We ran r2SCAN on tetragonal LiBe₄H₂₄B₅ [No. 81] and found that its calculated band gap is 6.38 eV.
We ran r2SCAN on orthorhombic RuAlO₃ [No. 18] and found that its mass density is 6.33 g/cm³, its E_hull (compound itself excluded from the hull) is 160 meV per atom and its E_coh per atom is 5.71 eV per atom.
When the monoclinic Mn₈Ba₈O₂₁(101̄) surface [No. 5] is calculated with r2SCAN, the surface energy σ is 0.98 J/m².
We ran r2SCAN on rhombohedral W₆Ta₅Hf₂ [No. 166] and found that its modulus of elasticity in shear is 85 GPa and its tensile modulus is 227 GPa.
When monoclinic Y₂Te₂S [No. 12] is calculated with r²SCAN+rVV10, the mass density is 4.86 g/cm³, the E_hull (compound itself excluded from the hull) is 16 meV per atom and the E_coh per atom is 5.27 eV per atom.
We ran PET-MAD, harmonic, on a structure that the potential relaxed and DFT didn't on triclinic ZrPdO₃ [No. 2] and found that its minimum optical mode frequency at Γ from a machine-learning force field (MLFF, imaginary modes negative) is 17 cm^-1, its highest zone-centre mode wavenumber from an ML force field neglecting LO/TO splitting is 740 cm^-1, its lowest phonon frequency at cell-doubling wavevectors from a machine-learning potential (negative if imaginary) is 8 cm^-1, its MLIP minimum phonon frequency ω_min (negative if imaginary, otherwise 0) is 0 cm^-1, its maximum phonon frequency (machine-learning potential) is 740 cm^-1 and its first moment of the normalised phonon DOS from a machine-learned potential is 361 cm^-1.
When orthorhombic V₂ZrO₆ [No. 61] is calculated with r²SCAN+U, the ΔE_f is -2.89 eV per atom.
We ran r2SCAN on LiBaRuF6 [P21/c] and found that its modulus of elasticity in shear is 18 GPa and its tensile modulus is 47 GPa.
When tetragonal Co₂Sb₂O₅ [No. 92] is calculated with r²SCAN+U+rVV10, the cell volume per atom is 13.2 A^3/atom.
We ran r²SCAN+rVV10 on monoclinic Ge₃As₆S [No. 10] and found that its cell volume per atom is 25.3 A^3/atom.
When Ba2Sm2ZnMn2TiO11 [P1] is calculated with r²SCANh (remark: 4f levels left out), the calculated band gap is 1.32 eV.
When monoclinic tungsten dioxide [No. 14] (NM calculation) is calculated with r2SCAN, the calculated band gap is 0.00 eV.
We ran r2SCAN on La4Co5Ru [C2/m] and found that its maximum atomic magnetic moment μ_max is 1.65 μB, its saturation magnetization is 0.00 T, its absolute spin polarisation at the Fermi level is 0.00 % and its lowest energy among non-FM spin configurations, referenced to FM is -44 meV per magnetic atom.
When the orthorhombic Ta₂TiMgN₄(102) surface [No. 51] is calculated with r2SCAN, the surface energy σ is 2.46 J/m².
When tetragonal Ni₂Ba₂O₅ [No. 141] is calculated with a test of r²SCAN's magnetic order (no splitting calculated) (remark: not an altermagnet), the average altermagnetic splitting ⟨ΔE⟩ from HSE06 is 0.000 eV.
When dhcp FeH [P63/mmc] is calculated with r2SCAN, the net spin moment is 1.29 Bohr magnetons per atom. In experiments on FeH (ε' (double hcp), P63/mmc), the saturation moment per atom is 1.1 μB (0 K, approximate, x about 1).
When AgAuS [P21/m] is calculated with HSE06, the calculated lowest direct bandgap is 0.85 eV.
When NiAs-type magnesium telluride is calculated with r2SCAN, the cell volume per atom is 26.3 A^3/atom. Measurements on MgTe (P63mc) find a volume of 32.42 Å³/atom (diffraction).
When the orthorhombic CoFeMn(100) surface [No. 63] is calculated with r2SCAN, the surface energy σ is 2.22 J/m².
When trigonal TiMgTe [No. 156] is calculated with r²SCAN+rVV10, the ΔE_f is -0.56 eV per atom.
When Zn2(CO3)S [P2] is calculated with r²SCAN+rVV10, the ΔE_f is -1.38 eV per atom.
When rhombohedral VNbTi₂ZrN₅ [No. 160] (NM calculation) is calculated with r2SCAN, the mass density is 6.62 g/cm³, the E_coh per atom is 6.59 eV per atom and the density of states at the Fermi level is 0.537 per eV per atom.
When monoclinic ZrRhAlO₅ [No. 7] is calculated with r2SCAN, the cell volume per atom is 10.1 A^3/atom.
When monoclinic AgSi₃As₅ [No. 13] is calculated with r²SCAN+rVV10, the mass density is 4.83 g/cm³, the E_hull (compound itself excluded from the hull) is 93 meV per atom, the E_coh per atom is 3.66 eV per atom and the density of states at the Fermi level is 0.20 per eV per atom.
We ran r²SCANh on hexagonal Be₁₉B₂C₉ [No. 186] and found that its ΔE_f is -0.24 eV per atom.
When orthorhombic CdSbAs [No. 24] is calculated with HSE06+D3, the bulk modulus calculated with the HSE06 hybrid functional is 42 GPa, the shear modulus (HSE06) is 22 GPa, the HSE06 Young's modulus is 57 GPa, the B/G is 1.89 and the minimum shear modulus is 8.2 GPa.
We ran r²SCAN+rVV10 on MnBe2Sb [P4/nmm] and found that its cell volume per atom is 14.5 A^3/atom.
When Mg3W7N12 [P-31m] is calculated with r2SCAN, the bulk elastic modulus is 281 GPa.
When Sr8Ti7VN16 [P4mm] is calculated with r2SCAN, the bulk elastic modulus is 131 GPa.
We ran r²SCAN+U on triclinic Fe₃Mg₈Cu₉Sb₄O₂₇ [No. 1] and found that its modulus of elasticity in shear is 53 GPa and its tensile modulus is 141 GPa.
We ran r2SCAN on tetragonal RhAl₂O₅ [No. 123] (remark: the magnetic order is undecided) and found that its maximum atomic magnetic moment μ_max is 0.69 μB, its saturation magnetization is 0.00 T, its absolute spin polarisation at the Fermi level is 0.00 % and its lowest energy among non-FM spin configurations, referenced to FM is -1 meV per magnetic atom.
When triclinic Bi₃AlInCu₃ [No. 1] is calculated with r²SCAN+rVV10, the ΔE_f is -0.07 eV per atom.